Calculated properties

1. ZrGe$_{3}$O$_{8}$ in Cmmm: PBEsol lowest optical phonon at the zone centre (negative if imaginary) 49.34 cm⁻¹, mean electronic relative permittivity 4.751, long-wavelength refractive index (mean over directions) 2.180
2. PdLi$_{3}$ in Pm$\bar{3}$m: PBEsol lowest optical phonon at the zone centre (negative if imaginary) 215.1 cm⁻¹
3. LaLu$_{3}$S$_{4}$ in Pm$\bar{3}$m: PBE lowest optical phonon at the zone centre (negative if imaginary) 62.04 cm⁻¹
4. ZrTi2 in P6/mmm, +1.5% biaxial strain in the (0001) plane: PBEsol lowest optical phonon at the zone centre (negative if imaginary) 115.2 cm⁻¹
5. TiMoCN in R3m: SevenNet-l3i5 (machine-learned potential) lowest optical phonon at the zone centre (negative if imaginary) 96.08 cm⁻¹
6. CdTeMoO$_{6}$ in P$\bar{4}$2$_{1}$m, (001) in-plane biaxial strain of +2.4%, no out-of-plane cell relaxation: PBE+D3(BJ) lowest optical phonon at the zone centre (negative if imaginary) 28.03 cm⁻¹, mean electronic relative permittivity 4.715, long-wavelength refractive index (mean over directions) 2.171, birefringence (extraordinary less ordinary index) -0.262; vs experimental value: unstrained CdTeMoO6 (P-421m): size of the birefringence 0.2219 (at 1546.7 nm, optically negative, ordinary less extraordinary index)
7. wurtzite CdSe in P63mc, -3% uniaxial strain along [0001]: PBE+D3 lowest optical phonon at the zone centre (negative if imaginary) 28.52 cm⁻¹
8. Y2RhZn in P4/mmm, +1.5% biaxial strain in the (001) plane: MACE-MPA-0 (machine-learned potential) lowest optical phonon at the zone centre (negative if imaginary) 74.99 cm⁻¹
9. Ba$_{2}$Hf$_{2}$N$_{3}$F$_{3}$ in P4mm: PET-MAD-S 1.6 (machine-learned potential) (remark: doubtful: it relaxed to a cell whose proportions differ from the given one's by over 8%) lowest optical phonon at the zone centre (negative if imaginary) 58.85 cm⁻¹
10. AlBNAs in R3m: PBE lowest optical phonon at the zone centre (negative if imaginary) 157.1 cm⁻¹
11. Ba$_{2}$SrTi$_{3}$O$_{9}$ in Amm2: rigid-ion Morse (force field) (remark: doubtful) lowest optical phonon at the zone centre (negative if imaginary) 91.31 cm⁻¹
12. L12 ScIr$_{3}$: PBEsol lowest optical phonon at the zone centre (negative if imaginary) 130.6 cm⁻¹
13. vacancy-ordered double perovskite cesium palladium(IV) bromide: PET-OMAD-S (machine-learned potential) lowest optical phonon at the zone centre (negative if imaginary) 42.28 cm⁻¹
14. InTaO4 in P2/c, on the lattice of GdTaO4: CHGNet 0.3.0 (machine-learned potential) lowest optical phonon at the zone centre (negative if imaginary) 65.74 cm⁻¹
15. MgCd$_{5}$Se$_{6}$ in P3m1: PBEsol lowest optical phonon at the zone centre (negative if imaginary) 21.39 cm⁻¹
16. ScInO$_{3}$ in P6$_{3}$/mmc: LDA lowest optical phonon at the zone centre (negative if imaginary) 70.49 cm⁻¹, mean electronic relative permittivity 4.675, long-wavelength refractive index (mean over directions) 2.162, birefringence (extraordinary less ordinary index) -0.023
17. tetragonal lead(II) titanate in P4mm: rev-vdW-DF2 lowest optical phonon at the zone centre (negative if imaginary) 89.19 cm⁻¹
18. scandium sesquioxide in R$\bar{3}$c: PBEsol lowest optical phonon at the zone centre (negative if imaginary) 205.5 cm⁻¹, mean electronic relative permittivity 4.827, long-wavelength refractive index (mean over directions) 2.197, birefringence (extraordinary less ordinary index) -0.085; vs experimental value: Sc2O3 (Ia-3): electronic permittivity 3.96 (square of refractive index); Sc2O3 (cubic, Ia-3): refractive index 1.9943 (at 589 nm)
19. rock-salt TiN in Fm-3m, -1% uniaxial strain along [001]: MEAM (force field) lowest optical phonon at the zone centre (negative if imaginary) 461.2 cm⁻¹
20. nickel monosilicide in Pmmn, uniaxially strained by -2.25% along [100], zero transverse strain: PBEsol lowest optical phonon at the zone centre (negative if imaginary) 181.8 cm⁻¹
21. TiSnSe$_{4}$, two-dimensional structure, in-plane strain: -0.75%, biaxial: LDA lowest optical phonon at the zone centre (negative if imaginary) 20.03 cm⁻¹
22. ordered Cd$_{0.5}$Zn$_{0.5}$Se$_{0.75}$Te$_{0.25}$ in Pmm2, [001]–[010] shear strain: +2.4%: PET-MAD-S 1.6 (machine-learned potential) lowest optical phonon at the zone centre (negative if imaginary) 41.54 cm⁻¹
23. ordered In$_{0.5}$Ga$_{0.5}$S$_{0.5}$Se$_{0.5}$ in P$\bar{6}$m2: PBE+D3(BJ) lowest optical phonon at the zone centre (negative if imaginary) 23.09 cm⁻¹
24. TaW$_{2}$ in Fmmm, (001) in-plane biaxial strain of +2.4%, no out-of-plane cell relaxation: MACE-MPA-0 (machine-learned potential) lowest optical phonon at the zone centre (negative if imaginary) 106.2 cm⁻¹
25. MgCdZnO3 in P3m1, -1.5% uniaxial strain along [1-100]: PBE lowest optical phonon at the zone centre (negative if imaginary) 92.53 cm⁻¹
26. ScPb$_{2}$TaO$_{6}$ in Amm2, (010) in-plane biaxial strain of +3.6%: SevenNet-l3i5 (machine-learned potential) lowest optical phonon at the zone centre (negative if imaginary) 45.10 cm⁻¹
27. L12 PdPt$_{3}$: PBEsol lowest optical phonon at the zone centre (negative if imaginary) 127.6 cm⁻¹
28. CuAu-I ordered In$_{0.5}$Ga$_{0.5}$As in P$\bar{4}$m2, (001) in-plane biaxial strain of +0.8%: PBEsol lowest optical phonon at the zone centre (negative if imaginary) 57.32 cm⁻¹
29. titanium orthosilicate in P2: PBEsol lowest optical phonon at the zone centre (negative if imaginary) -93.96 cm⁻¹
30. ordered Hf$_{0.25}$Ti$_{0.75}$S$_{2}$ in P$\bar{4}$m2: SevenNet-0 (machine-learned potential) lowest optical phonon at the zone centre (negative if imaginary) -30.16 cm⁻¹
31. wurtzite gallium mononitride in P6$_{3}$mc, (0001) in-plane biaxial strain of -1%: PBE lowest optical phonon at the zone centre (negative if imaginary) 135.2 cm⁻¹, mean electronic relative permittivity 5.938, long-wavelength refractive index (mean over directions) 2.437; vs experimental value: unstrained GaN (hexagonal, P63mc): electronic permittivity 5.35 (298 K); unstrained GaN (wurtzite, P63mc): refractive index 2.5
32. elemental silicon-III, under 3 GPa: r2SCAN lowest optical phonon at the zone centre (negative if imaginary) 173.1 cm⁻¹